Calculated properties

KLaSe2 (P63/mmc)
functional: DFT (LDA)
elastic tensor component C33: 56.55 GPa
elastic tensor component C44: 21.04 GPa
Poisson's ratio (Hill): 0.263
longitudinal acoustic velocity (polycrystalline average): 3.816 km s⁻¹
transverse elastic wave velocity in the polycrystal: 2.163 km s⁻¹
Debye temperature from elastic wave velocities: 229.8 K

H₄SnP₂F₂ (C2/m), -3% biaxial strain in the (001) plane
functional: DD-PBE0
calculated minimum direct band gap: 3.280 eV

Rh₃Pt (I4/mmm)
functional: DFT-PBEsol
DOS near E_F (about ±0.2 eV): 1.456 states/eV per atom
mean magnitude of the group velocity on the Fermi surface: 4.114 10⁵ m/s
ħω_p (directional average): 8.964 eV
ω_p (basal plane): 9.141 eV
unscreened plasma frequency along c: 8.599 eV
⟨ρλ⟩ (orientational average): 3.531 10⁻¹⁶ Ω m²

Ge₄S₇O (P1)
functional: DFT-r2SCAN
orientationally averaged effective hole mass (harmonic average): 0.810 m_0
highest Γ-point phonon frequency of the simulation cell: 789.0 cm⁻¹
energy relative to the composition-weighted average of GeO₂ and GeS₂ in their P41212 forms: 29.07 meV per atom

IrAuIn₂ (Pmmm)
functional: BLYP
remark: doubtful: it includes the strain energy of another functional's geometry
formation energy: 0.1 eV per atom

Sr₂PdPtP₂ (Pc)
functional: DFT-PBEsol
compression modulus: 92 GPa

NbIrCuAl (F-43m)
functional: DFT-PBEsol
remark: without LO-TO splitting
ω_max(Γ): 284 cm⁻¹

Mg₅SSeTe₃ (R3m), +1.6% uniaxial strain along [0001]
functional: DFT-r2SCAN
lattice parameter a: 4.358 Å
lattice parameter c: 54.79 Å
density: 3.401 g cm⁻³
mean nearest-neighbor separation: 2.634 Å
minimum first-shell distance around S: 2.459 Å
longest S bond length in the first coordination shell: 2.602 Å

MgPtNiZn (I-4m2)
functional: DFT-PBEsol
electron-phonon resistivity at 300 K: 5 uOhm cm

MoRh₂Zn (I4/mmm)
functional: PBEsol+DMFT
largest lasting magnetic moment of any d shell in the paramagnetic regime: 0.275 μB
highest instantaneous on-site magnetic moment of the d electrons: 1.795 μB
quasiparticle mass enhancement: 1.226

BaSrI2Cl2 (R3m)
functional: r2SCAN+D3(BJ)-ATM
orientationally averaged effective hole mass (harmonic average): 1.102 m_0
highest Γ-point phonon frequency of the simulation cell: 151.3 cm⁻¹

Sr₃VBiO₈ (R3m)
functional: SevenNet-0 (machine-learned potential)
lowest zone-center optical phonon frequency (negative if imaginary): -149.3 cm⁻¹

C54 TiGe₂, -1% biaxial strain in the (001) plane
functional: DFT-r2SCAN
volume per atom: 16 Å³/atom
measured: unstrained TiGe2 (Fddd): volume = 15.97 Å³/atom (diffraction)

CaIr₂SiGe (I4mm), +2% biaxial strain in the (100) plane
functional: LAK
DOS near E_F (about ±0.2 eV): 0.254 states/eV per atom
elastic strain energy: 11.09 meV per atom
average in-plane normal stress (+ tensile, − compressive): 4.716 GPa

rutile SnO2 (P42/mnm), -2% uniaxial strain along [001]
functional: rigid-ion Morse (force field)
lowest zone-center optical phonon frequency (negative if imaginary): 169.9 cm⁻¹

BaZn₃Ga (I4mm)
functional: DFT-r2SCAN
lattice parameter a: 4.516 Å
lattice parameter c: 10.74 Å
density: 6.112 g cm⁻³
mean nearest-neighbor separation: 2.784 Å
average distance from Zn to its 4 nearest neighbors: 2.623 Å

Nb3VNi4 (I4mm)
functional: DFT-PBEsol
compression modulus: 211 GPa

β-HfMo₂O₈ (C2/c), +2% biaxial strain in the (001) plane
functional: DFT-r2SCAN
elastic strain energy: 6.148 meV per atom
average in-plane normal stress (+ tensile, − compressive): 3.647 GPa

gray Se, +1.6% biaxial strain in the (11-20) plane
functional: HSE06+D3(BJ)
calculated bandgap energy: 1.5 eV
measured: unstrained Se (hexagonal selenium, P3121): band gap = 1.8 eV (quoted experimental value)

VWPd₂ (Cmmm)
functional: DFT-HSE06
remark: without LO-TO splitting
ω_max(Γ): 260 cm⁻¹

AgCuCdSiSe₄ (I-4), +3.6% uniaxial strain along [110], other dimensions held
functional: DFT-r2SCAN
lowest zone-center optical phonon frequency (negative if imaginary): 36.58 cm⁻¹

La₂Mn₂O₃Te₂ (I4/mmm), on the lattice of La2Mn2O3Se2
functional: DFT-HSE06
magnetic moment per atom: 0.0 μB/atom

Ba3Sr3P3ICl2 (Cm), -3.6% biaxial strain in the (001) plane
functional: DFT-HSE06
calculated minimum direct band gap: 2.012 eV
elastic strain energy: 18.25 meV per atom
average in-plane normal stress (+ tensile, − compressive): -2.418 GPa

Y₅Sc₃O₄ (C2)
functional: MS-PBEl
DOS near E_F (about ±0.4 eV): 0.627 states/eV per atom
energy relative to the composition-weighted average of Sc₂O and Y₂O in their I41/amd forms: 35.61 meV per atom